First-principles data

G0W0 from r2SCAN run on MgZn4Te5 [No. 82] finished: bandgap calculated with G0W0 = 2.85 eV
r2SCAN+rVV10 run on cadmium(II) telluride, (110) slab finished: E_vac − E_VBM (semilocal DFT) = 5.51 eV, electron affinity χ from a semilocal functional = 4.35 eV [observed: ionisation energy 5.8 eV ((110) face); CdTe (F-43m): electron affinity 4.28 eV]
r2SCAN run on Sc3TiN4 [No. 65], interstitial Cu atom (Cu_i) finished: E_bind (single Cu interstitial) = -5.42 eV, ΔV on adding one Cu atom = 19.2 Å3, difference in total cell magnetic moment (with minus without one interstitial Cu atom) = 0.00 Bohr magnetons
r2SCAN run on In2Ir2O7 [Fd-3m] finished: incompressibility = 217 GPa
r2SCAN run on Ta2CrRe [No. 225], nonmagnetic calculation finished: calculated bandgap = 0.00 eV
r2SCAN run on Al2Sn(BO3)2F2 [No. 141], (110) slab finished: surface energy per unit area = 0.97 J/m²
r2SCAN run on Ta4Cu3 [No. 191], (0001) slab finished: surface energy per unit area = 2.37 J/m²
HSE06 run on Li2GeN2 [No. 14] finished: calculated minimum vertical gap between the valence and conduction bands = 4.22 eV, calculated band gap in the presence of spin-orbit coupling = 4.20 eV
r2SCAN run on Ba2Cu2HfS5 [No. 12] finished: ion-clamped dielectric constant (r²SCAN) = 7.09
r2SCAN run on CuMnZrS4 [No. 74] finished: maximum magnetic moment on an individual atom = 3.87 Bohr magnetons, μ0M = 0.35 T, spin polarization ratio at the Fermi energy (absolute value) = 99 %, energetic preference for ferromagnetism over the lowest-lying alternative ordering = 7 meV per magnetic atom
r2SCAN run on CuAsTe [No. 62], (010) slab finished: E_vac − EF = 5.03 eV
r2SCAN+rVV10 run on Hf3Si [P42/n], (001) surface finished: E_vac − EF = 4.04 eV
r2SCAN run on Lu3Os2Ga9 [No. 71], (001) slab finished: E_vac − EF = 3.83 eV
r2SCAN run on CoPd7 [No. 139] finished: ρ = 11.43 g/cm^3, energy relative to competing phases = 11 meV atom⁻¹, cohesive energy (E_coh) = 4.19 eV/atom, density of states at the Fermi level = 1.01 per eV per atom
PBEsol run on Nb2Co3Ge [No. 194], (21-30) slab, nonmagnetic calculation finished: surface energy per unit area = 2.74 J/m²
r2SCAN+rVV10 run on Magnéli phase V5O9, (10-2) slab finished: surface energy per unit area = 1.17 J/m²